Computed values

tetragonal Ti2SnO6 [P42/mnm, no. 136], no spin by r²SCAN => volume per atom 11.0 Å³ per atom
orthorhombic Ac4As3Se [Cmmm, no. 65] by r²SCAN => volume per atom 32.9 Å³ per atom
ZrFe3 [P63/mmc] by r²SCAN => volume per atom 14.3 Å³ per atom
orthorhombic Cs2AgZn(SCN)5 [Pmn21, no. 31] by r2SCAN+rVV10 => volume per atom 21.5 Å³ per atom; vs lab value: volume = 22.55 Å³/atom (293 K, diffraction)